DFT results

SCAN0 predicts that AgLiTe (F-43m) has a computed smallest direct gap of 2.025 eV.
GFN1-xTB (tight binding) predicts that GeSi2N4 (Fd-3m) (at 2.5 GPa) has a computed smallest direct gap of 3.248 eV.
DFT (PBEsol) predicts that Cd4SnS5 (Imm2) has a computed smallest direct gap of 1.382 eV.
LAK gives Tl2AgRhH6 (P-3m1) a computed smallest direct gap of 2.071 eV.
HSE06 hybrid DFT gives Ga3In2N5 (Imm2) a computed smallest direct gap of 1.584 eV. As measured, Ga3In2N5 (alloy, P63mc) has a band gap of 2.05 eV (film, optical transmission).
SCAN0 predicts that GaSb2BP4 (Pm) has a computed smallest direct gap of 2.269 eV.
QSGW gives Mg2Si2P3Sb (C2) a computed smallest direct gap of 1.821 eV.
HSE06+D3(BJ) predicts that Sn4N4At3Br (Fmm2) has a computed smallest direct gap of 1.232 eV.
HSE06 hybrid DFT predicts that Al2Ga3InN6 (C222) has a computed smallest direct gap of 3.046 eV.
HSE12 predicts that VTaZnO6 (P1) (+3% biaxial strain in the (001) plane, other dimensions held) has a computed smallest direct gap of 4.567 eV.
r²SCAN0 gives CaGa2As2 (R-3m) a computed smallest direct gap of 1.193 eV.
TM gives TlRb2NaF6 (R-3) (-0.75% biaxial strain in the (0001) plane) a computed smallest direct gap of 3.866 eV.
HSE06 hybrid DFT gives FeAgSe2 (I-42d) (on the lattice of AgFeS2) a computed smallest direct gap of 1.653 eV and a largest spin moment on one atom of 3.637 μB.
MVS predicts that AsSb3Se4Te2 (R3m) has a computed smallest direct gap of 0.723 eV.
RS-DDH gives LuKSe2 (P-3m1) (-2% biaxial strain in the (10-10) plane) a computed smallest direct gap of 3.854 eV.
r²SCAN+SOC gives Sc5LaN6 (P-3m1) (remark: doubtful: the gap is so narrow that the bands may be crossed or inverted) a computed smallest direct gap of 0.732 eV.